Simulation summary

Compound & Space group & System & Theory & Cell volume per atom [Å^3/atom] & expt. \\
\hline
Mo1 N1 & P6$_{3}$/mmc & -0.75% axial strain in the [0001] direction & PET-MAD-S 1.6 (machine-learned potential) & 10.0 & unstrained Mo1 N1 (P63mc): volume = 10.01 Å³/atom (diffraction) \\
Ba2NiAgN & P4/mmm & - & r²SCAN & 24.0 & - \\
Al1 Bi2 Tl1 & I$\bar{4}$2d & - & r²SCAN & 36.4 & - \\
Al3 As6 Ga4 N1 & R3m & - & GFN1-xTB (tight binding) & 21.4 & - \\
Al2 Nb1 Rh1 Ru2 & P2/m & - & HISS & 13.9 & - \\
Br3 Hg1 & C2 & - & PBEsol & 35.8 & - \\
Mo3 Ti1 & Immm & - & r²SCAN+D3(BJ)-ATM & 15.5 & - \\
SnGe2Si5 & P-42m & - & PBEsol & 22.2 & - \\
Al1 Hf1 In1 Zr1 & P4mm & - & PET-OMat-S (machine-learned potential) & 20.5 & - \\
Be1 Mg1 P4 Si2 & I$\bar{4}$ & - & MS1 & 18.8 & - \\
Cu2 S2 Se2 Sn1 Zn1 & C2 & - & SCAN+rVV10 & 21.0 & - \\
Al1 As1 O6 Sr2 & Fm$\bar{3}$m & +2% axial strain in the [111] direction & PBEsol & 10.9 & - \\
YNi2Zn3 & P6/mmm & - & LDA & 14.3 & - \\
As1 Cu1 Ga2 Se2 & I$\bar{4}$m2 & - & PBEsol & 21.9 & - \\
cubic CsCdCl$_{3}$ & Pm$\bar{3}$m & +1.5% (001) biaxial strain & SevenNet-0+D3(BJ) (machine-learned potential) & 30.0 & unstrained CsCdCl3 (Pm-3m): volume = 28.12 Å³/atom (diffraction) \\
Ba2 Hf1 O6 Zr1 & P4/mmm & -2.4% (001) biaxial strain & PBEsol & 14.0 & - \\